Co2 Nb1 Si2 Ta1 (space group #115), +1.5% biaxial (001) strain at constant perpendicular cell length by HSE06 (remark: doubtful: the step to a band edge, which was taken from another method's bands, may not hold here) → computed minimum direct band gap 2.024 eV
B1 In1 N5 Sc3 (space group #44) by r2SCAN+SOC → effective mass of electrons 1.56 m_0
β-PtO2 (space group #58), uniaxial [001] strain of -1.5% by SG4 → V/N 10.6 A^3/atom
Pd5SnP (space group P4/mmm) by HSEsol → density of states within about 0.2 eV of the Fermi energy 0.366 states/eV per atom
zinc-blende CdS (space group F-43m), -1% uniaxial strain along [001] by PBEsol → V/N 24.6 A^3/atom [experiment: unstrained CdS (F-43m): volume = 24.81 Å³/atom (diffraction)]
Al2 Ga2 Se5 Te1 (space group #8) by r2SCAN+D3(BJ) → mass per unit volume 4.967 g/cc, average nearest-neighbor distance 2.454 Å, unit-cell parameter a 19.75 Å, cell parameter along the b axis 3.841 Å, length of lattice vector c 6.321 Å, conventional-cell β 93.19 deg
Cl8 Cs1 Rb3 (space group #8) by PET-OMAD-S (machine-learned potential) → formation energy -1.39 eV/atom
C1 Ti1 (space group #191) by PBEsol → bulk resistivity × MFP, c direction 11.99 10⁻¹⁶ Ω m²
ZnPtPd2 (space group P4/mmm) by r2SCAN → computed band gap 0.00 eV
Ga1 O1 Sc2 Ti1 (space group #123) by r2SCAN → density of states within about 0.2 eV of the Fermi energy 0.646 states/eV per atom, spin polarization P close to the Fermi level 6.41 %, largest atomic spin magnetic moment 0.609 μB
Ag2 Al1 In1 S2 Se2 (space group #5) by PET-OMat-S (machine-learned potential) (remark: without LO-TO splitting) → highest Γ-point phonon frequency 402 1/cm
Al3 Ni2 Ru1 (space group #123) by r2SCAN → mass per unit volume 6.725 g/cc, average nearest-neighbor distance 2.509 Å, unit-cell parameter a 2.968 Å, length of lattice vector c 8.391 Å, average of the 8 shortest interatomic distances from the Ru site 2.532 Å
In2 Nb1 (space group #123) by HSE06 → formation energy -0.08 eV/atom
La1 Ni1 Si1 (space group #43) by r2SCAN+rVV10 → density of states within about 0.4 eV of the Fermi energy 0.725 states/eV per atom
Ag1 Cd1 Li1 O2 (space group #156) by MS-PBEl → density of states within about 0.2 eV of the Fermi energy 0.469 states/eV per atom
S3 Sn2 (space group #166) by rVV10 → V/N 24.0 A^3/atom [experiment: S3 Sn2 (Pnma): volume = 23.34 Å³/atom (diffraction)]